First-principles data

[vdW-DF3-opt2] In1 Ni1 Sb1 in F-43m (remark: without LO-TO splitting): highest zone-center phonon = 153 cm⁻¹
[SG4] Mo1 O6 W1 in Cmm2 (remark: doubtful): electron effective mass = 0.40 electron masses
[SevenNet-l3i5 (machine-learned potential)] C2 Ga2 Mo3 Zr1 in P3m1: formation energy = -0.3 eV per atom
[HSE06] Ba2 Ni1 O6 Te1 in Fm-3m (remark: not the ground state): formation energy = -2.0 eV per atom
[LDA] titanium ditelluride in P6_3mc, +1.5% biaxial strain in the (0001) plane: volume = 26 Å³ per atom; vs observed: unstrained TiTe2 (P-3m1): volume = 26.76 Å³/atom (diffraction)
[r2SCAN] Ir1 Pt3 Si8 in Pm-3m: volume = 16 Å³ per atom
[r2SCAN] Al2 N7 Sc5 in R-3m: volume = 10 Å³ per atom
[PBEsol] Ca1 Sr1 Zn1 in P4/nmm (remark: without LO-TO splitting): highest zone-center phonon = 212 cm⁻¹
[LDA] Ge1 Mg3 Se4 in I-42m, on the lattice of Mg3SnSe4: mean electronic relative permittivity = 6.133, long-wavelength refractive index (mean over directions) = 2.476, birefringence (extraordinary less ordinary index) = -0.075
[PBEsol] Zr6CN5 in P-3m1: density of states within about 0.4 eV of the Fermi level = 0.301 states/eV per atom, shear modulus (Hill average) = 164.9 GPa, Young's modulus (Hill average) = 409.1 GPa, elastic constant C11 = 468.7 GPa, elastic constant C12 = 148.2 GPa, elastic constant C13 = 173.9 GPa
[r2SCAN] Fe2 Os1 P8 Ru1 in C2/m, -1% uniaxial strain along [001] (remark: without LO-TO splitting): highest zone-center phonon = 511 cm⁻¹
[PBEsol] BaO2 in C2/m (remark: doubtful: it relaxed to a cell whose proportions differ from the given one's by over 8%): shear modulus (Hill average) = 39.18 GPa, Young's modulus (Hill average) = 100.9 GPa, highest zone-centre vibration of the computed cell = 915.6 cm⁻¹, Poisson's ratio (Hill average) = 0.288, longitudinal speed of sound in a polycrystal = 4.782 km/s, transverse speed of sound in a polycrystal = 2.609 km/s
[SevenNet-0 (machine-learned potential)] SrNb2O6 in C2/m: volume = 15 Å³ per atom; vs observed: SrNb2O6 (P21/c): volume = 13.18 Å³/atom (diffraction)
[SevenNet-0+D3(BJ) (machine-learned potential)] Al2 O6 Sn1 Zn1 in P-3m1: shear modulus (Hill average) = 49.05 GPa, Young's modulus (Hill average) = 122.2 GPa, elastic constant C11 = 253.5 GPa, elastic constant C12 = 106.6 GPa, elastic constant C13 = 35.52 GPa, elastic constant C33 = 61.41 GPa
[PET-OMAD-S+D3(BJ) (machine-learned potential)] K4 Sb2 Zn1 in R-3m, +2% biaxial strain in the (10-10) plane: lowest optical phonon at the zone centre (negative if imaginary) = 25.91 cm⁻¹
[HSE12] digallium pentatelluride in I4/m, +2.25% uniaxial strain along [100], other dimensions held (remark: without LO-TO splitting): highest zone-center phonon = 240 cm⁻¹